TiCoPtRu (Pmmm) / r2SCAN meta-GGA / computed band-gap energy: 0.00 eV
HfNiAl2 (I4/mmm, no. 139), external pressure of 4.5 GPa / LDA (VWN) / computed band-gap energy: 0.00 eV
Zr2TiNbC2Si2 (Pmm2), -0.8% biaxial strain in the (010) plane / r2SCAN meta-GGA / computed band-gap energy: 0.00 eV
ordered Hf0.25Zr0.75O2 (Pm, no. 6), (001) in-plane biaxial strain of +2.4%, no out-of-plane cell relaxation / revTPSS / computed band-gap energy: 4.33 eV
HfNbV2S8 (P2/m) / DFT (PBEsol) / computed band-gap energy: 0.00 eV
rhombohedral LaGaO3 (R-3c) / DFT (PBE) / computed band-gap energy: 3.33 eV; vs observed: LaGaO3 (Pnma): band gap = 4.4 eV
ZrSSe (P3m1) / HSE06 hybrid DFT / computed band-gap energy: 1.09 eV; vs observed: ZrSSe (alloy, P-3m1): band gap = 1.32 eV (optical absorption)
Cu2AlGaO4 (P-3m1, no. 164) / PBE0 / computed band-gap energy: 3.69 eV; vs observed: CuAl0.5Ga0.5O2 (alloy, R-3m): band gap = 2.84 eV (optical absorption)
ZrMoC2 (P4/mmm, no. 123), under uniaxial strain of +2.25% in the [001] direction, other dimensions fixed / DFT-LDA / computed band-gap energy: 0.00 eV
ordered GaTe0.5Se0.5 (R3m, no. 160) / GW (G₀W₀@PBE) / computed band-gap energy: 1.12 eV; vs observed: GaTe0.5Se0.5 (alloy, monoclinic, C2/m): band gap = 1.8 eV (nanostructure, photoluminescence)
Ga4PAs3 (Pmm2), on the lattice of Al4PAs3 / r2SCAN meta-GGA / computed band-gap energy: 0.97 eV; vs observed: Ga4PAs3 (alloy, F-43m): band gap = 1.72 eV (film, photoluminescence)
ordered Sn0.5Ge0.5S2 (P-3m1, no. 164) / HSEsol / computed band-gap energy: 1.19 eV
Ti2Nb2CoRu3 (Fmmm, no. 69), biaxial ε_∥ = -2.25%, (100) plane / rev-vdW-DF2 (remark: doubtful) / computed band-gap energy: 0.00 eV
Hf3Si3N8 (R3) / HSE06@PBE / computed band-gap energy: 4.02 eV
CdZrCSe (P3m1, no. 156), under uniaxial strain of +2% in the [0001] direction, other dimensions fixed / HSE06 hybrid DFT / computed band-gap energy: 1.54 eV
Ga3PAs2 (Cm, no. 8), [001] axis strained uniaxially by -1.2% / PBE+D3(BJ) / computed band-gap energy: 0.85 eV
B1 CaS / GW (G₀W₀@PBE) / computed band-gap energy: 4.17 eV; vs observed: band gap = 4.4 eV (indirect)
Pb6SSe3Te2 (P3m1, no. 156) / HSE03 / computed band-gap energy: 0.66 eV
CdGeSe2 (P-6m2, no. 187) / HSE06 hybrid DFT / computed band-gap energy: 0.00 eV
ZrSi2N4 (R3m, no. 160), biaxial ε_∥ = +3.6%, (0001) plane / HSE06@PBE / computed band-gap energy: 3.54 eV
Sr2HfGeO6 (Fm-3m) / r2SCAN meta-GGA / computed band-gap energy: 5.25 eV
MgPbHfTiO6 (F-43m, no. 216) / r2SCAN meta-GGA / computed band-gap energy: 2.50 eV
ordered In0.5Ga0.5S (P-6m2, no. 187) / GW (G₀W₀@PBE) / computed band-gap energy: 1.89 eV
WS2, isolated sheet / rev-vdW-DF2 / computed band-gap energy: 1.91 eV
FeSe, isolated sheet, +1% equibiaxial in-plane strain / DFT-LDA (remark: doubtful) / computed band-gap energy: 0.00 eV
YRu3Al2 (P6/mmm) / DFT (PBE) / computed band-gap energy: 0.00 eV
Ba2CaNb3O9 (Cmmm, no. 65), [100] axis strained uniaxially by +2% / DFT (PBEsol) / computed band-gap energy: 0.00 eV
ordered W0.5Mo0.5Te2 (P-6m2, no. 187) / rev-vdW-DF2 / computed band-gap energy: 0.69 eV
Mo4Co3Ni5Sn4 (P-43m, no. 215) / DFT-LDA / computed band-gap energy: 0.00 eV
SrAl2HfO6 (P4/mmm, no. 123) / GW (G₀W₀@PBE) / computed band-gap energy: 3.63 eV
HgCdSeTe (Pm, no. 6) / r²SCANh / computed band-gap energy: 0.49 eV
InGa3Al2As6 (P3m1, no. 156), biaxial ε_∥ = -0.5%, (11-20) plane / HSE06@PBE / computed band-gap energy: 1.03 eV